1. InLuO3 [R-3]: HSE06@PBE calculated bandgap energy 4.5 eV
2. hexagonal FeSe (11-20) surface [P63/mmc], 5.7 Å film: LDA magnetic moment 0.9 μB per atom
3. AlILiP [R3m]: PBE (remark: doubtful) density of states within about 0.2 eV of the Fermi energy 0.227 states/eV per atom
4. AlGaP2 (11-20) surface [P3m1], 9.7 Å film: PBEsol (remark: doubtful: it includes the strain energy of another functional's geometry) surface energy per unit area 0.9 J/m2
5. SSeW [R3m], freestanding sheet, 2 layers: HSE06@PBE calculated bandgap energy 1.5 eV [experiment: SSeW (R3m): optical gap 1.77 eV (film, 1 layer, 295 K, micro-photoluminescence peak)]
6. Ga6S5Se, Ga-site Zn (Zn_Ga) (site 3 of 6) in a sheet, 1 in 18: LDA lattice constant a 3.606 angstrom, unit-cell edge length b 18.73 angstrom, z_max − z_min of the atomic positions 4.832 angstrom, ⟨d_NN⟩ (dopant site, 4-fold coordination) 2.318 angstrom, ΔA_atom/A_atom 0.910 %
7. Ge4HfSi4V3 [C222]: LAK density of states within about 0.4 eV of the Fermi energy 0.437 states/eV per atom
8. CaGeSi [Cm], Si-site Zn (Zn_Si), 1 in 12: r2SCAN (remark: doubtful: it includes the strain energy of another functional's geometry) ΔE_sub 0.5 eV
9. alpha-BLiO2 (010) surface, 10.9 Å film: r2SCAN mean NN distance 1.486 angstrom, vertical distance between the film's topmost and bottommost nuclei 8.973 angstrom, minimum distance between any two atoms 1.313 angstrom
10. mohite (Cu2S3Sn), Cu-site Hg (Hg_Cu) (site 2 of 2), 8.33% Hg: PBEsol+D3(BJ) calculated electronic gap between occupied and empty levels 0.000 eV
11. Ba3SrZr4O12 [Pm]: PBE m_e* 0.59 mₑ
12. Cd3Hg2S4Se [R3m]: r2SCAN (remark: doubtful: it includes the strain energy of another functional's geometry) formation energy per atom -0.6 eV per atom
13. GaSeTeTl [Ima2]: SevenNet-l3i5 (machine-learned potential) formation energy per atom -0.5 eV per atom
14. layered alpha-AlLiO2 (11-20) surface, 8.4 Å film: CHGNet 0.3.0 (machine-learned potential) surface energy per unit area 1.5 J/m2
15. SrCaPBr [P4/mmm], (110) surface, 9.2 Å film: r2SCAN ionization energy 3.4 eV
16. InO7ScSi2 [C2], neutral vacancy on the O sublattice (V_O) (site 4 of 4), 33-atom cell: r2SCAN largest host-atom relaxation distance 0.308 angstrom
17. BaCoNiO5Sr [Pmmm]: SevenNet-0 (machine-learned potential) G_H 38.92 GPa, aggregate Young's modulus Y (VRH) 104.0 GPa, largest normal-mode wavenumber at the simulation cell's Brillouin-zone center 543.6 cm-1, ν_H 0.336, polycrystalline longitudinal sound velocity 5.223 km s⁻¹, transverse sound velocity v_t of the polycrystalline aggregate 2.595 km s⁻¹
18. Mo7N8W [Pmm2]: r2SCAN lattice constant a 2.844 angstrom, unit-cell edge length b 11.41 angstrom, unit cell dimension c 4.934 angstrom
19. GeSe2 [I-42d], Se-site Cl (Cl_Se), 1 in 16: PBE lattice constant a 6.078 angstrom, unit cell dimension c 9.807 angstrom, ⟨d_NN⟩ (dopant site, 2-fold coordination) 2.449 angstrom, atomic volume change ΔΩ/Ω_0 2.429 %
20. Pt3S2Se4 [R3]: PBE+D3(BJ) (remark: doubtful) density of states within about 0.2 eV of the Fermi energy 0.180 states/eV per atom
21. InO4ScZn [R3m], neutral Cu interstitial (Cu_i), 28-atom cell, from the pure elements: PBE E_f 3.1 eV
22. wurtzite AsGa (10-10) surface [P63mc], 13.7 Å film: PET-OMAD-S+D3(BJ) (machine-learned potential) surface energy per unit area 0.9 J/m2 [experiment: AsGa (F-43m): surface energy 0.76 J/m² (single crystal, (110) face, double cantilever beam)]
23. 1T-PtSe2, freestanding sheet, 2 layers: LDA ionization energy 5.0 eV
24. HfSi8Ti2Zr [C222], neutral Zr-on-Si antisite defect (Zr_Si) (next to 2 Hf, 5 Si, 2 Ti and 1 Zr), 36-atom cell: AM05 density of states within about 0.4 eV of the Fermi energy 0.402 states/eV per atom
25. NNb, (10-10)-oriented film, about 8 Å thick, with Ta for the outermost Nb: PBE WF 4.0 eV
26. CuNaSe [Cmme], neutral vacancy on the Na sublattice (V_Na), under +0.8% of biaxial strain in the (110) plane, 24-atom cell, from the pure elements: PET-MAD-S 1.6+D3(BJ) (machine-learned potential) E_f 1.7 eV
27. B2 RuSi (110) surface, 8.2 Å film: PBEsol mean NN distance 2.475 angstrom, vertical distance between the film's topmost and bottommost nuclei 6.221 angstrom, minimum distance between any two atoms 2.429 angstrom
28. O6SiTi2 [C2]: PBE V/N 18 A^3/atom
29. Al6N8SiZn [Pm], neutral Al self-interstitial (Al_i), 32-atom cell: r2SCAN net magnetic moment of the simulation cell (spin only) 1 Bohr magnetons, largest atomic spin magnetic moment 0.048 Bohr magnetons
30. MgNi4O8Zn [I-4]: PBEsol V/N 10 A^3/atom
31. AlAs2Ga6InP6 [P1]: HSE06@PBE calculated bandgap energy 2.1 eV
32. AlGaIn2O6 [Pm]: PBE calculated bandgap energy 1.3 eV